[DFT (r2SCAN)] MgZnSiO4 [Imma], +1.2% uniaxial strain along [010]: cell volume per atom = 9.6 A^3/atom
[DFT (r2SCAN)] Ga2AlAs2Sb [Imm2], +2.25% uniaxial strain along [100]: cell volume per atom = 25.1 A^3/atom
[WC] TiGe2O6 [C2], +0.75% biaxial strain in the (001) plane: cell volume per atom = 14.6 A^3/atom
[PET-OMat-S (machine-learned potential)] In5AlAs6 [Cm], +3% uniaxial strain along [100]: cell volume per atom = 29.0 A^3/atom
[DFT (PBEsol)] ZrTi3Si8 [C222]: cell volume per atom = 14.5 A^3/atom
[DFT (PBEsol)] γ-Si3N4 [Fd-3m]: cell volume per atom = 8.3 A^3/atom; vs measured: Si3N4 (P63/m): volume 10.42 Å³/atom (diffraction)
[DFT (r2SCAN)] HZO [P-4m2], -1.6% biaxial strain in the (001) plane: cell volume per atom = 10.9 A^3/atom
[DFT (PBEsol)] Fe4Co2PtNi [Amm2], -2.4% uniaxial strain along [100]: cell volume per atom = 11.5 A^3/atom
[DFT (PBE)] WSiC2 [P63mc], -1.2% biaxial strain in the (10-10) plane: cell volume per atom = 11.6 A^3/atom
[DFT (PBEsol)] HfWNi2 [Pmmm]: cell volume per atom = 14.0 A^3/atom
[DFT (r2SCAN)] In4As3Sb [Cm]: cell volume per atom = 30.1 A^3/atom
[PET-OMat-S (machine-learned potential)] MgCdZn2S4 [P3m1], P3m1 order with 30% unlike pairs: cell volume per atom = 22.4 A^3/atom
[PET-OMat-S (machine-learned potential)] InGa2Al3N6 [P3m1], -2% uniaxial strain along [0001]: cell volume per atom = 11.7 A^3/atom
[DFT (LDA)] Pb2NbTiO6 [P4/mmm], +3.6% biaxial strain in the (110) plane: cell volume per atom = 12.8 A^3/atom
[PET-OMAD-S+D3(BJ) (machine-learned potential)] InSc3O6 [Pm]: cell volume per atom = 12.2 A^3/atom
[MACE-MPA-0 (machine-learned potential)] β-Sn3N4 [P63/m], -1.5% uniaxial strain along [11-20]: cell volume per atom = 17.0 A^3/atom